B2F3I3 (#174), 1 GPa by rev-vdW-DF2 -> volume 25.8 Å³/atom
beta′-TaRu by LAK -> volume 16.4 Å³/atom; vs experiment: volume 15.79 Å³/atom (diffraction)
C5H5BrNO4Re (#2), 2 GPa by HSE06+D3(BJ) -> volume 11.1 Å³/atom; vs experiment: C5H5BrNO4Re (P-1) at ambient pressure: volume 12.58 Å³/atom (293 K, diffraction)
La2Cr2C3 (C2/m) by DFT-PBEsol -> volume 14.7 Å³/atom
MgNiGaO4 (Imma) by MACE-MPA-0 (machine-learned potential) -> volume 10.3 Å³/atom
SrV10O15 (#64), uniaxial strain ∥ [010]: +3% by MACE-MPA-0 (machine-learned potential) -> volume 11.5 Å³/atom; vs experiment: unstrained SrV10O15 (Cmce): volume 10.29 Å³/atom (diffraction)
Na4SrTe2F2 (#123), 1 GPa by r²SCAN+D3(BJ) -> volume 27.2 Å³/atom
Fe2Co3Ni4 (#12) by DFT-PBEsol -> volume 10.6 Å³/atom
AgAuZnSiSe4 (#82) by PET-MAD-S 1.6 (machine-learned potential) -> volume 23.9 Å³/atom
SrP3 (#12), 1 GPa by DFT-PBEsol -> volume 20.8 Å³/atom
NiCu10Al3 (P3m1), at 4 GPa by DFT-PBEsol -> volume 11.7 Å³/atom
CdHg3Zn3Te7 (R3m), -2.4% biaxial strain in the (0001) plane by Stillinger-Weber (force field) -> volume 30.5 Å³/atom